Computed values

| compound | symmetry | system | functional | result | observed |
|---|---|---|---|---|---|
| BN | P-6m2, no. 187 | at 3 GPa | GW (G0W0@PBE) | calculated energy gap 5.92 eV | BN (P-6m2) at ambient pressure: optical gap = 6.04 eV (deep-UV cryogenic micro-photoluminescence of the exciton) |
| body-centered cubic V | - | +1% equibiaxial strain in (001) | r²SCAN | ρλ figure of merit for basal-plane transport 3.630 10⁻¹⁶ Ω m²; (ρλ)_c 3.483 10⁻¹⁶ Ω m²; elastic strain energy 1.991 meV/atom; mean in-plane stress σ_∥ (positive = tensile) 2.500 GPa | - |